Within r2SCAN meta-GGA, Hg2S3Zn (I-4m2) is found to have a mean atomic volume of 23.7 Å³ per atom.

Within r2SCAN meta-GGA, Sr2HfZrO6 (P21/c) (+0.8% biaxial strain in the (001) plane) (remark: doubtful) is found to have a hole effective mass m_h* harmonically averaged over directions of 7.095 m_e.

C2PbSi2Sn (P3m1) was studied in rSCAN, where its DOS within ~0.2 eV of E_F equals 0.252 states/eV per atom.

Within rev-vdW-DF2, alpha-BeCl2 (Ibam) (uniaxial strain ε = +3% along [001]) is found to have a conduction-band effective mass of 0.43 m_e.

GePdSiZr (Pm) (keeping the ZrNiGeSi lattice) was studied in PW91, where its computed E_gap equals 0.00 eV.

CO4Sn (P21) was studied in DFT (PBEsol), where its computed E_gap equals 1.68 eV.

defect chalcopyrite HgGa2Se4 (I-4) (+0.75% uniaxial strain along [001]) was studied in DFT (PBEsol), where its computed E_gap equals 0.91 eV. When unstrained HgGa2Se4 (I-4) is measured, the band gap is 1.95 eV.

Within DFT (PBEsol), GeNiPtSi (Pmn21) (under biaxial strain of +1.2% in the (001) plane) is found to have a mean atomic volume of 14.2 Å³ per atom.

Within r2SCAN meta-GGA, ordered Ga0.5Al0.5N (P3m1) (under 20 GPa) is found to have a computed E_gap of 4.17 eV.

Within EAM (force field), Ti (P6/mmm) (+0.8% biaxial strain in the (11-20) plane) is found to have a strain energy of 1.267 meV atom⁻¹ and a ⟨σ_∥⟩ (tension positive) of 1.423 GPa.

Within HSE06@PBE, Al3As2Ga3P4 (Pmm2) (uniaxial strain ε = -1% along [010]) is found to have a computed smallest direct gap of 2.239 eV.

CoNiPt2Si4 (Pm) ((010) biaxial strain, ε_∥ = -3%, ε_⊥ = 0) was studied in TPSS (remark: doubtful: the average over energy may be far from the value at the Fermi level itself, and can even change the other way), where its DOS within ~0.2 eV of E_F equals 0.269 states/eV per atom.